We ran vdW-DF-cx on trigonal TaWCrC (P-3m1) (-2.4% uniaxial deformation along [0001]) and found that its density of states N(E) averaged over approximately E_F ± 0.2 eV is 0.756 states/eV per atom.
When hexagonal Ni2AsBi (P-6m2) is calculated with GGA-PBEsol, the density of states N(E) averaged over approximately E_F ± 0.2 eV is 0.606 states/eV per atom and the average electron speed at the Fermi level is 5.603 10⁵ m/s.
We ran GGA-PBE on rhombohedral In4NAs3 (R3m) and found that its density of states N(E) averaged over approximately E_F ± 0.2 eV is 0.097 states/eV per atom.
We ran vdW-DF-C09 on orthorhombic WVC2 (Pmm2) ((100) in-plane biaxial strain of -2.25%) and found that its density of states N(E) averaged over approximately E_F ± 0.2 eV is 0.679 states/eV per atom, its average electron speed at the Fermi level is 3.269 10⁵ m/s, its elastic strain energy is 22.52 meV atom⁻¹ and its average in-plane normal stress (+ tensile, − compressive) is -17.59 GPa.
When D022 TaNi3 (I4/mmm) is calculated with LAK, the density of states N(E) averaged over approximately E_F ± 0.2 eV is 0.360 states/eV per atom and the average electron speed at the Fermi level is 4.569 10⁵ m/s.
When rhombohedral In5NSb4 (R3m) is calculated with LDA, the density of states N(E) averaged over approximately E_F ± 0.2 eV is 0.185 states/eV per atom.
When hexagonal NbWTe4 (P-6m2) is calculated with GGA-PBE, the density of states N(E) averaged over approximately E_F ± 0.2 eV is 0.571 states/eV per atom.
We ran LDA on face-centered cubic gold and found that its density of states N(E) averaged over approximately E_F ± 0.2 eV is 0.285 states/eV per atom and its average electron speed at the Fermi level is 13.31 10⁵ m/s.
We ran LDA on L10 PdFe and found that its density of states N(E) averaged over approximately E_F ± 0.2 eV is 0.654 states/eV per atom, its average electron speed at the Fermi level is 4.799 10⁵ m/s, its spin polarization ratio near the Fermi energy is -57.11 % and its maximum site-projected spin moment is 2.874 μB. In experiments on it, the ordered moment is 3.01 μB (for Fe, extrapolated from room temperature to 0 K, by neutron diffraction).
When CeZn5 (P6/mmm) is calculated with GGA-PBEsol (remark: doubtful), the density of states N(E) averaged over approximately E_F ± 0.2 eV is 1.244 states/eV per atom and the spin polarization ratio near the Fermi energy is 54.66 %.
We ran PBE+D3(BJ) on tetragonal CaHg2P2 (I4/mmm) (lattice fixed to that of CaHg2As2) and found that its density of states N(E) averaged over approximately E_F ± 0.2 eV is 0.433 states/eV per atom.
When NiPdSi2 (P21/m) is calculated with GGA-PBEsol, the density of states N(E) averaged over approximately E_F ± 0.2 eV is 0.305 states/eV per atom.
When rock-salt chromium nitride (Fm-3m) is calculated with revPBE (remark: not the ground state), the density of states N(E) averaged over approximately E_F ± 0.2 eV is 1.026 states/eV per atom, the average electron speed at the Fermi level is 2.147 10⁵ m/s, the spin polarization ratio near the Fermi energy is 75.15 % and the maximum site-projected spin moment is 2.459 μB. As measured, it has an ordered moment of 2.4 μB (for Cr, in the orthorhombic phase below the Néel point, by neutron diffraction).
We ran PBE+rVV10L on hexagonal nickel nitride ((0001) in-plane biaxial strain of +2%) and found that its density of states N(E) averaged over approximately E_F ± 0.2 eV is 0.585 states/eV per atom, its elastic strain energy is 6.101 meV atom⁻¹ and its average in-plane normal stress (+ tensile, − compressive) is 4.931 GPa.
We ran GGA-PBE on orthorhombic NbMoO4 (Cmmm) (lattice fixed to that of NbTiO4) and found that its density of states N(E) averaged over approximately E_F ± 0.2 eV is 0.598 states/eV per atom, its spin polarization ratio near the Fermi energy is -1.21 % and its maximum site-projected spin moment is 1.075 μB.
We ran RPBE on tetragonal Pb2NiN2 (I4/mmm) and found that its density of states N(E) averaged over approximately E_F ± 0.2 eV is 0.769 states/eV per atom.
When trigonal InGaPSb (P3m1) (+1.5% [1-100]/[11-20] shear strain) is calculated with PBE+SOC, the density of states N(E) averaged over approximately E_F ± 0.2 eV is 0.136 states/eV per atom.
We ran GGA-PBEsol on orthorhombic Mn2FeCo (Pmm2) (+2% uniaxial deformation along [001]) (remark: doubtful) and found that its density of states N(E) averaged over approximately E_F ± 0.2 eV is 1.115 states/eV per atom, its average electron speed at the Fermi level is 2.811 10⁵ m/s, its elastic strain energy is 5.599 meV atom⁻¹ and its uniaxial stress (+ tensile, − compressive) is 8.742 GPa.
When tetragonal ordered AlAs0.5Sb0.5 (P4/mmm) is calculated with WC, the density of states N(E) averaged over approximately E_F ± 0.2 eV is 0.520 states/eV per atom and the average electron speed at the Fermi level is 6.396 10⁵ m/s.
When tetragonal TiMoRu2 (P4/mmm) (ε = +3% along [001], all other strain components zero) is calculated with AM05, the density of states N(E) averaged over approximately E_F ± 0.2 eV is 0.792 states/eV per atom and the average electron speed at the Fermi level is 4.313 10⁵ m/s.
When tetragonal Cd3SnS2Te2 (P4/mmm) (1 GPa) is calculated with r²SCAN, the density of states N(E) averaged over approximately E_F ± 0.2 eV is 0.137 states/eV per atom.
When trigonal Pt3SSe5 (P3m1) ((0001) in-plane biaxial strain of +1%) is calculated with PBE+D3(BJ), the density of states N(E) averaged over approximately E_F ± 0.2 eV is 0.226 states/eV per atom, the elastic strain energy is 2.194 meV atom⁻¹ and the average in-plane normal stress (+ tensile, − compressive) is 1.907 GPa.
When CuTaSe3 (Amm2) is calculated with r²SCAN, the density of states N(E) averaged over approximately E_F ± 0.2 eV is 0.456 states/eV per atom.
We ran GGA-PBEsol on CoNiP2 (P4/mmm) and found that its density of states N(E) averaged over approximately E_F ± 0.2 eV is 0.623 states/eV per atom and its average electron speed at the Fermi level is 3.978 10⁵ m/s.
When MgZnTe2 (P4/mmm) is calculated with GGA-PBE, the density of states N(E) averaged over approximately E_F ± 0.2 eV is 0.361 states/eV per atom, the average electron speed at the Fermi level is 3.875 10⁵ m/s, the Hill-averaged shear modulus G_H is 21.11 GPa, the aggregate Young's modulus Y (VRH) is 55.36 GPa, the C11 is 75.41 GPa and the C12 is 40.78 GPa.
We ran r²SCAN on tetragonal Ga3SbS4 (I4/mmm) ((001)-plane biaxial strain: -4.5%, cell clamped out of plane) (remark: doubtful) and found that its density of states N(E) averaged over approximately E_F ± 0.2 eV is 0.386 states/eV per atom.
We ran GGA-PBE on cubic zirconium nitride and found that its density of states N(E) averaged over approximately E_F ± 0.2 eV is 0.328 states/eV per atom and its average electron speed at the Fermi level is 10.30 10⁵ m/s.
When tetragonal HfNbCN (P4/mmm) ((001) in-plane biaxial strain of +1.5%) is calculated with LDA, the density of states N(E) averaged over approximately E_F ± 0.2 eV is 0.353 states/eV per atom and the average electron speed at the Fermi level is 8.001 10⁵ m/s.
When hexagonal Au2CuSn (P-6m2) is calculated with GGA-PBEsol, the density of states N(E) averaged over approximately E_F ± 0.2 eV is 0.347 states/eV per atom and the average electron speed at the Fermi level is 9.422 10⁵ m/s.
When rhombohedral ordered Si0.5Ge0.2Sn0.3 (R3m) (6 GPa) is calculated with LDA, the density of states N(E) averaged over approximately E_F ± 0.2 eV is 0.117 states/eV per atom.
We ran revPBE on TiW (Pm-3m) (+1% biaxial strain in the (001) plane, other dimensions held) and found that its density of states N(E) averaged over approximately E_F ± 0.2 eV is 1.657 states/eV per atom and its average electron speed at the Fermi level is 4.482 10⁵ m/s.
We ran r²SCAN on GdPtHgMg (F-43m) (at 4.5 GPa) and found that its density of states N(E) averaged over approximately E_F ± 0.2 eV is 0.524 states/eV per atom, its spin polarization ratio near the Fermi energy is -0.52 % and its maximum site-projected spin moment is 7.074 μB.